Calculated properties

Within DFT (r2SCAN), BaMnS2 [Pnma] is found to have a depth of absorption at 30.4 nm by TDDFT of 69.8 nm, a depth of absorption at 58.4 nm by TDDFT of 8.7 nm, a reflectance at 30.4 nm by TDDFT of 0.38 % and a reflectance at 58.4 nm by TDDFT of 12.2 %.
CdIn$_{3}$Sb$_{3}$Te [R3m, No. 160] was studied in r²SCAN+rVV10, where its volume equals 34.8 Å³ per atom.
Within PBEsol, harmonic, layered lithium cobalt dioxide [R-3m, No. 166] is found to have a lowest optical phonon at Γ (negative if imaginary) by PBEsol of 239 cm⁻¹, a highest phonon at Γ without the LO shift by PBEsol of 585 cm⁻¹, a lowest phonon among the waves that double the cell (negative if imaginary) by PBEsol of 84 cm⁻¹, a most imaginary phonon (negative, or 0 if there is none) by PBEsol of 0 cm⁻¹, a top of the phonon spectrum by PBEsol of 624 cm⁻¹ and a mean phonon frequency by PBEsol of 410 cm⁻¹. Experiment gives LiCoO2 (R-3m) a highest zone-centre phonon of 595 cm⁻¹ (rhombohedral layered, Raman spectroscopy).
Within DFT (r2SCAN), ordered Zr$_{0.8}$Ti$_{0.2}$N [I4/m, No. 87] is found to have an energy of formation of -1.90 eV per atom.
Within r²SCAN+rVV10, Lu$_{3}$CuGeSe$_{7}$ [P6$_{3}$, No. 173] is found to have a bulk modulus of 62 GPa.
ordered ScSb$_{0.5}$P$_{0.5}$ [P6$_{3}$/mmc, No. 194] was studied in hybrid DFT (HSE06), where its calculated band gap equals 0.00 eV.
Within DFT (r2SCAN), zirconium niobium carbide (Zr$_{3}$NbC$_{4}$) [Cmmm, No. 65] is found to have a ratio of the second-greatest to the greatest of the three principal plasma energies of 0.97, a share of sunlight that a flat surface absorbs of 54 %, a transmittance of daylight through a film 10 nm thick of 32 %, a plasmonic quality −ε1/ε2 at 633 nm of 0.00, a reflectance at 633 nm of 40 % and a contrast of the reflectance between polarisations at 633 nm of 1 points.
zirconium titanium arsenide (ZrTi$_{3}$As$_{4}$) [P3m1, No. 156] was studied in PBEsol with the coupling to phonons, where its Sommerfeld coefficient γ equals 9.03 mJ/(mol K²).